Computed values

Q: What does r2SCAN+rVV10 give for Ti2Co2SiGe (#6) (Pm atomic arrangement with 42% mixed pairs)?
A: The D(E) averaged from about 0.4 eV below to about 0.4 eV above EF is 0.707 states/eV per atom.

Q: What does PET-OMat-S (machine-learned potential) give for K2GeBr3Cl2I (Cm)?
A: The cell volume per atom is 33.9 A^3/atom.

Task: estimate the r2SCAN result for MoWPt4Si6 (Pm) (-3% biaxial strain in the (001) plane).
Answer: cell volume per atom 14.2 A^3/atom

Task: estimate the HSE06 result for Pb3GeSe4 (#166) (fixed Pb3SnSe4 cell).
Answer: avg. NN distance rNN 3.044 Å and mean distance between the germanium site and the 6 closest atoms 2.932 Å

Task: estimate the r2SCAN result for K2CdSi (potassium cadmium silicide) (#63).
Answer: ρ_calc 2.740 g/cc, avg. NN distance rNN 3.059 Å, lattice parameter a 10.48 Å, lattice parameter b 8.095 Å, unit cell dimension c 6.247 Å and mean distance between the silicon site and the 2 closest atoms 2.554 Å

Task: estimate the SOGGA11 result for ThBi (Pm-3m).
Answer: B0 81 GPa

Q: What does PBEsol give for Au2GaGe2 (gold gallium germanide) (#36)?
A: The lowest optical-branch frequency at the BZ center (negative for an imaginary mode) is 32.93 cm⁻¹.

Task: estimate the r2SCAN+rVV10 result for MgAlInSnO6 (R3) (remark: doubtful).
Answer: orientationally averaged effective hole mass (harmonic average) 1.732 m0

Q: What does PET-MAD-S 1.6 (machine-learned potential) give for B2 iron monosilicide (biaxially strained by +1.5% in the (111) plane, cell otherwise fixed)?
A: The E(ε) − E(0) is 7.642 meV/atom and the average in-plane normal stress (+ tensile, − compressive) is 7.703 GPa.

Task: estimate the r2SCAN result for the Ru-Ir-Ag compound Ru2Ir3Ag3 (#25) (fixed Ru2Co3Ag3 cell).
Answer: D(E) averaged from about 0.2 eV below to about 0.2 eV above EF 1.133 states/eV per atom

Task: estimate the mBJ result for Ca2YSbO6 (#225).
Answer: optical absorption threshold at 10 per micron 5.877 eV, R(589 nm) 8.433 %, 589 nm refractive index 1.818, imaginary part of the refractive index at 589 nm 0.000, 193 nm refractive index 2.662 and imaginary part of the refractive index at 193 nm 0.731

In the lab, unstrained Ga2TeSe2 (I41md) shows a volume of 28.26 Å³/atom (diffraction).
Task: estimate the r2SCAN result for Ga2TeSe2 (#1) (biaxially strained by +2.4% in the (001) plane).
Answer: cell volume per atom 28.8 A^3/atom

Task: estimate the HSE06 result for PbHg3S4 (lead mercury sulfide) (#215).
Answer: C44 7.46 GPa, ν_VRH 0.431, longitudinal acoustic velocity (polycrystalline average) 2.999 km/s, vt (polycrystal) 1.042 km/s and θD from elastic constants 115.9 K

Task: estimate the r2SCAN+rVV10 result for Ir3Te4 (iridium telluride) (#166).
Answer: D(E) averaged from about 0.2 eV below to about 0.2 eV above EF 0.847 states/eV per atom

Q: What does TASK give for Zr2SSe3 (#2)?
A: The computed smallest valence-to-conduction band gap at the same k-point is 1.160 eV.

Q: What does OFR2 give for TiMo3Se5Te3 (#8) (biaxially strained by +2.25% in the (100) plane)?
A: The computed bandgap energy is 0.00 eV.